Calculated properties

Calculations on AgBiSeTe [R3m] (+2.4% biaxial strain in the (11-20) plane) with revPBE+D3(BJ) yield a hole mass (harmonic mean over directions) of 0.278 m_e, an energy relative to the unstrained cell of 1.816 meV/atom and a mean in-plane stress, positive in tension of 0.405 GPa.
When GeO2 (P42/mnm) is measured, the band gap is 4.68 eV (rutile). With GW (G0W0 from PBE), we obtain for rutile GeO2 [P42/mnm] a calculated smallest direct gap of 3.289 eV.
When AlCu (η, C2/m) is measured, the density is 5.31 g/cm³. Calculations on AlCu [R-3m] with DFT (PBEsol) yield a lattice constant a of 2.749 Å, a lattice constant c of 12.21 Å, a density of 5.641 g/cm³, a mean distance to the nearest neighbour of 2.581 Å, a shortest distance from Al to its first shell of neighbours of 2.581 Å and a longest distance from Al to its first shell of neighbours of 2.749 Å.
Calculations on Se5S [P1, No. 1] (-1% uniaxial strain parallel to [001]) with GW (G0W0 from PBE) yield a calculated band gap of 1.76 eV.
With DFT (LDA), we obtain for Al5InSb6 [P31m, No. 157] (+2% equibiaxial strain in (0001)) (remark: doubtful) a static dielectric constant of 14.1.
With PBE0@PBE, we obtain for NaSr3BiO6 [R-3c, No. 167] a calculated band gap of 4.00 eV.
With DFT (PBEsol), we obtain for Sr3HfSn2O9 [Cmmm, No. 65] an electron effective mass of 0.30 m_e.
Calculations on SnSiO4 [Cmmm, No. 65] (+1% uniaxial strain parallel to [100]) with rigid-ion Morse (force field) yield an energy relative to the unstrained cell of 0.962 meV/atom and a uniaxial stress, positive in tension of 3.039 GPa.
When CaSi (Cmcm) is measured, the formation enthalpy is -99.21 kJ/mol (powder, 298 K, Knudsen effusion mass spectrometry and microbalance). Calculations on CaSi [P63/mmc, No. 194] with revPBE (remark: doubtful: it includes the strain energy of another functional's geometry) yield a formation energy of -0.02 eV/atom.
Calculations on HfSnO4 [Cm, No. 8] with DFT (PBEsol) yield a lowest optical phonon at the zone centre (negative if imaginary) of 82.64 cm⁻¹, a mean electronic relative permittivity of 4.057 and a long-wavelength refractive index (mean over directions) of 2.014.
With revPBE, we obtain for Hf2WMoN4 [C2/m] (at 4.5 GPa) a density of states within about 0.2 eV of the Fermi level of 0.243 states/eV per atom.
Calculations on MgZnO2 [P3m1] (P3m1 order with 33% unlike pairs) with DFT (LDA) yield an energy relative to the P3m1 order with 17% unlike pairs of -2.334 meV/atom.
Calculations on Na2Al2SiSb [P4mm, No. 99] with DFT (PBE) yield a density of 2.902 g/cm³, a mean distance to the nearest neighbour of 2.825 Å, a lattice constant a of 4.368 Å, a lattice constant c of 7.492 Å and a mean distance from the Sb site to its 4 nearest neighbours of 2.845 Å.
With DFT (PBE), we obtain for W3Ag [P2/m, No. 10] (+1% equibiaxial strain in (001)) a lattice constant a of 2.728 Å, a lattice constant b of 4.596 Å, a lattice constant c of 5.362 Å, a density of 16.52 g/cm³, a mean distance to the nearest neighbour of 2.717 Å and a shortest distance from Ag to its first shell of neighbours of 2.728 Å.
With DFT (r2SCAN), we obtain for TaVMoO8 [Cm, No. 8] (-2% uniaxial strain parallel to [001]) a hole mass (harmonic mean over directions) of 2.249 m_e, an energy relative to the unstrained cell of 2.216 meV/atom and a uniaxial stress, positive in tension of -2.728 GPa.
With PBE+D3(BJ), we obtain for ZrTiTe4 [Cmc21] a volume of 26.1 Å³/atom.
Calculations on LiMg7 [P-6m2] (+1% biaxial strain in the (0001) plane) with AM05 yield a density of states within about 0.2 eV of the Fermi level of 0.384 states/eV per atom, an energy relative to the unstrained cell of 1.132 meV/atom and a mean in-plane stress, positive in tension of 0.840 GPa.
Calculations on Pb2NbZrO6 [P4/mmm, No. 123] with DFT (PBEsol) yield a density of states within about 0.2 eV of the Fermi level of 0.438 states/eV per atom.
Calculations on HgZn7S6Te2 [P3m1] with Stillinger-Weber (force field) yield an elastic constant C44 of 25.60 GPa, a Poisson's ratio (Hill average) of 0.346, a longitudinal speed of sound in a polycrystal of 5.405 km/s, a transverse speed of sound in a polycrystal of 2.620 km/s and an elastic Debye temperature of 309.2 K.
With DFT (r2SCAN), we obtain for T2-V5B2Si (+2% uniaxial strain parallel to [110]) a mean transverse strain of -0.412 %.
Calculations on In5GaP6 [P3m1, No. 156] with DFT (LDA) yield an electron effective mass of 0.09 m_e.
Calculations on double perovskite Ba2ScNbO6 with DFT (LDA) yield a volume of 13.5 Å³/atom.
With DFT (LDA), we obtain for Mo4SSe7 [Pm, No. 6] (+2% uniaxial strain parallel to [100]) a calculated smallest direct gap of 1.163 eV.
With DFT (r2SCAN), we obtain for CdHgZnS3 [P3m1, No. 156] a formation energy of -0.62 eV/atom.